Compound & Symmetry & Functional & Volume per atom [Å³ per atom] & measured \\
\hline
chromite (FeCr$_2$O$_4$) & - & PBE & 10.5 & volume = 10.50 Å³/atom (diffraction) \\
Ba$_3$Tb$_2$P$_4$S$_{16}$ & Pbcn & PBE & 26.0 & volume = 24.74 Å³/atom (293 K, diffraction) \\